First-principles data

When MnZn$_4$Cd$_2$ (space group I4/mmm, no. 139) is calculated with DFT-r2SCAN (remark: not the ground state), the density of states within about 0.2 eV of the Fermi level is 0.479 states/eV per atom, the spin polarisation near the Fermi level is -30.64 % and the largest spin moment on one atom is 3.677 μB. We ran MACE-MPA-0 (machine-learned potential) on Cr (space group Fm-3m) and found that its volume is 12.1 Å³/atom. Experimentally, it has a volume of 12.46 Å³/atom (diffraction). When Sr2MnGe2OS6 (space group P-421m) (spins ferromagnetic) is calculated with DFT-r2SCAN, the net moment is 0.42 μB/atom. We ran GW (G0W0@PBEsol) on Na$_2$BrI (space group R$\bar{3}$m, no. 166) and found that its theoretical band gap is 5.48 eV. When CO2 (space group Cmce) (at 1 GPa) is calculated with rVV10, the hole mass (harmonic mean over directions) is 2.521 m_e. When CoGa$_2$O$_6$ (space group Pnnm, no. 58) (spin-restricted) is calculated with DFT-PBEsol, the volume is 9.9 Å³/atom. We ran PET-OMat-S (machine-learned potential) on WRu8 (space group I4/mmm) and found that its elastic constant C44 is 207.0 GPa, its Poisson's ratio (Hill average) is 0.278, its longitudinal speed of sound in a polycrystal is 6.127 km/s, its transverse speed of sound in a polycrystal is 3.399 km/s and its elastic Debye temperature is 466.7 K. We ran OFR2 on Mg$_2$ZnS$_2$Se (space group I4mm, no. 107) and found that its volume is 17.7 Å³/atom. We ran DFT-r2SCAN on Ta$_2$TiSi$_2$C$_5$ (space group P3m1, no. 156) (ordered P3m1 structure with 40% unlike-atom pairs) and found that its lattice constant a is 3.230 Å, its lattice constant c is 13.76 Å, its density is 7.025 g/cm³ and its mean distance to the nearest neighbour is 1.970 Å. When ZrCo$_6$P$_4$ (space group P$\bar{6}$m2, no. 187) is calculated with TASK, the theoretical band gap is 0.00 eV. When Ca$_2$CN$_2$H$_2$ (space group P$\bar{3}$m1, no. 164) (using the Sr$_2$CN$_2$H$_2$ cell parameters) is calculated with DFT-HSE06, the mean distance to the nearest neighbour is 1.964 Å and the mean distance from the Ca site to its 7 nearest neighbours is 2.569 Å. We ran DFT-r2SCAN on LaAg7O12 (space group Im-3) and found that its density is 7.418 g/cm³, its mean distance to the nearest neighbour is 2.086 Å, its lattice constant a is 7.863 Å and its mean distance from the Ag site to its first shell of neighbours is 2.086 Å.